Crystal, Symmetry, System, observed, Method, Remark, Result
α-tetraarsenic tetrasulfide(210) slab, -, -, -, r2SCAN+rVV10, -, surface energy 0.2 J/m²
Al₂Mn₂Ni₅Cs₂O₁₄, #2, -, -, r2SCAN+U+rVV10, -, shear modulus 37 GPa; Young's modulus 96 GPa
Zn2SiO5, Imm2, -, -, r2SCAN, -, formation energy -1.9 eV per atom
silver zinc gallium oxide (AgZn₂GaO₄), #121, (110) surface, -, r2SCAN, -, surface energy 1.1 J/m²
wurtzite boron arsenide, -, Hᵢ, -, the study of a defect in DD-RSH-CAM (in r2SCAN+rVV10's lattice), -, "defect's donor level by DD-RSH-CAM, below the conduction-band bottom 1.28 eV; defect's acceptor level by DD-RSH-CAM, above the valence-band top 0.71 eV; defect's deepest level by DD-RSH-CAM, from the nearer band edge 0.71 eV; formation energy of interstitial H⁺ at the valence-band top, from H2 gas, by DD-RSH-CAM 2.55 eV"
HgMgGeSiAsP₃, #1, -, -, r2SCAN, -, magnetic moment 0.0 μB per atom
BeZnPN₃, #9, -, -, r2SCAN, -, magnetic moment 0.0 μB per atom
ScNb3Mo2N6, P-6, -, -, r2SCAN, -, volume 11 Å³ per atom
magnesium beryllium telluride (MgBeTe₂), #122, -, -, HSE06, -, theoretical band gap 2.9 eV
HfTi3O8, P21, -, -, HSE06, -, theoretical band gap 4.1 eV
GeO2, Pbcn, -, "GeO2 (rutile, P42/mnm): band gap 4.68 eV (10 K, optical absorption)", HSE06, -, theoretical least direct gap 4.04 eV; theoretical band gap with spin-orbit coupling 4.01 eV
iron cobalt silicide (Fe₃Co₄Si), #229, -, -, r2SCAN, -, bulk modulus 210 GPa
PuNi3-type Ni₃Pr, -, -, saturation moment per atom 0.393 μB (probably not fully saturated), r2SCAN, 4f moments left out; the magnetic order is undecided, magnetic moment 0.1 μB per atom
intermetallic Zr₂WRe₃, #166, -, -, r2SCAN, -, volume 18 Å³ per atom
CdZn3Ga4Sb4Te4, Pm, -, -, r2SCAN+rVV10, -, shear modulus 27 GPa; Young's modulus 70 GPa
strontium aluminum phosphide (Sr₃Al₂P₄), #15, -, -, r2SCAN, -, density 3.27 g/cm³; cohesive energy 4.10 eV/atom
CuTm₃GeS₇(101̄0) slab, #173, -, -, r2SCAN, 4f levels left out, ionization energy 5.9 eV
rubidium silver vanadium telluride (Rb₂AgVTe₄), #70, "Va_Ag×, Ag-rich", -, r2SCAN+rVV10, -, formation energy 1.0 eV
bismuth scandium oxide (BiScO₄), #13, -, -, HSE06, -, magnetic moment 0.0 μB per atom
scheelite strontium tungstate(001) slab, -, -, -, band alignment in G0W0 (on r2SCAN's bands), -, ionisation energy by G0W0 at the most stable face 8.84 eV; electron affinity by G0W0 at the most stable face 1.79 eV
Rb2AcF5, Cmcm, -, -, r2SCAN, -, density 5.17 g/cm³; cohesive energy 4.85 eV/atom
scandium tantalum carbide (ScTaC₂), #194, -, -, r2SCAN, -, bulk modulus 241 GPa
strontium tin oxide (Sr₆SnO₈), #225, (111) surface, -, r2SCAN, -, surface energy 1.3 J/m²
barium strontium beryllium oxide (Ba₂₃Sr₆BeO₃₀), #1, -, -, PBE0, -, density 5.75 g/cm³; energy above competing phases 44 meV/atom
lanthanum platinum iridium oxide (La₁₆PtIr₁₅O₄₈), #2, -, -, r2SCAN, -, volume 13 Å³ per atom
calcium magnesium nickel hydride (CaMg₃Ni₂H₈), #15, -, -, r2SCAN, -, magnetic moment 0.0 μB per atom
alpha-sodium ferrite, #166, -, "saturation moment per atom 1.25 μB (in a saturating field, pulsed-field magnetization to 25 T)", r2SCAN+U+rVV10, -, magnetic moment 0.0 μB per atom
Pb2Gd2O7, Fd-3m, -, -, r2SCAN, -, formation energy -2.3 eV per atom
GaInSeS₂, #164, -, -, r2SCAN+rVV10, -, volume 24 Å³ per atom
In₄AsP₃, #38, -, -, r2SCAN+rVV10, -, magnetic moment 0.0 μB per atom
titanium oxide (Ti₈O₁₅), #35, -, Ti8O15 (P-1): formation enthalpy -7105 kJ/mol (298 K), r2SCAN, -, formation energy -3.2 eV per atom
BaNiGaO, P4/nmm, -, -, r2SCAN, -, formation energy -1.4 eV per atom